Calculated properties

We ran DFT-r2SCAN on the (101) surface of Ag3VO4 (space group I-42m) and found that its surface energy is 0.5 J/m².
When orthorhombic CaTa₂O₄ (space group Cmcm, no. 63) is calculated with DFT-r2SCAN, the volume is 12 Å³ per atom.
When O3-NaScO₂ is calculated with r²SCAN+rVV10, the density is 3.60 g/cm³, the energy above competing phases is -199 meV/atom and the cohesive energy is 5.92 eV/atom.
We ran PET-MAD on the (010) surface of Ni6Ge3Sb (space group Pmc21) and found that its adsorption energy of whole H2 by a learned potential, which relaxed the structures is -0.18 eV.
When trigonal B₄As₃S₄ (space group P3̄, no. 147) is calculated with r²SCAN+rVV10, the volume is 17 Å³ per atom.
We ran r²SCAN+rVV10 on trigonal CaBe₂Sb₂ (space group P3̄m1, no. 164) and found that its magnetic moment is 0.0 μB per atom.
When trigonal Sc₅Zr₁₁HgB₃₀Bi (space group P3m1, no. 156) is calculated with DFT-r2SCAN, the flatness of the equilibrium shape is 9.73, the share of the equilibrium shape on its main form of face is 84 % and the mean surface energy of the equilibrium shape is 0.76 J/m².
We ran DFT-HSE06 on Lu2Hf2O7 (space group C2/m) and found that its computed band gap is 5.8 eV.
We ran r²SCAN+rVV10 on a half-Heusler ScPtSb(331) slab (remark: may be polar) and found that its surface energy is 1.7 J/m².
We ran r²SCAN+rVV10 on orthorhombic Sc₃As₂S (space group Immm, no. 71) and found that its formation energy is -1.8 eV per atom.
We ran DFT-r2SCAN on cubic Y₂RuAl (space group Fm3̄m, no. 225) and found that its magnetic moment is 0.0 μB per atom.
We ran DFT-PBEsol on monoclinic InS (space group Cm, no. 8) and found that its bulk modulus is 22 GPa.
When rhombohedral Hf₁₅N₁₆ (space group R3̄m, no. 166) is calculated with r²SCAN+rVV10, the magnetic moment is 0.0 μB per atom.
We ran DFT-r2SCAN on ScAl4N5 (space group R3m) and found that its shear modulus is 115 GPa and its Young's modulus is 288 GPa.
We ran DFT-r2SCAN on trigonal Lu₂CuGa₃ (space group P3m1, no. 156) and found that its volume is 19 Å³ per atom.
We ran DFT-r2SCAN on HfZr2Si2 (space group P4/mbm) and found that its magnetic moment is 0.0 μB per atom.
We ran DFT-r2SCAN on La3Ga2CrO9 (space group P212121) and found that its volume is 12 Å³ per atom.
We ran DFT-HSE06 on cubic Cu₃AsS₄ (space group P4̄3m, no. 215) and found that its volume is 18 Å³ per atom. Measurements on Cu3AsS4 (Pmn21) find a volume of 18.46 Å³/atom (diffraction).
We ran the study of doping limits (r²SCAN+rVV10, against HSE06's band edges) on tetragonal CdIn₂GeN₄ (space group I4̄2m, no. 121) and found that its p-type doping limit above the valence-band top is 2.08 eV and its n-type doping limit below the conduction-band bottom is -1.84 eV.
We ran DFT-r2SCAN on an orthorhombic KTlTa₂Te₂O₁₂(010) slab (space group Imm2, no. 44) and found that its surface energy is 1.2 J/m².
We ran r²SCAN+rVV10 on orthorhombic Mg₃TeSe₂ (space group Immm, no. 71) and found that its volume is 22 Å³ per atom.
We ran DFT-r2SCAN on rhombohedral Li₃SiS (space group R3̄m, no. 166) and found that its formation energy is -1.0 eV per atom.
We ran r²SCAN+rVV10 on orthorhombic KLa₂Te₃ (space group Immm, no. 71) and found that its magnetic moment is 0.0 μB per atom.
When a monoclinic CdBe₃Se₄(201) slab (space group P2₁, no. 4) is calculated with DFT-r2SCAN, the surface energy is 0.4 J/m².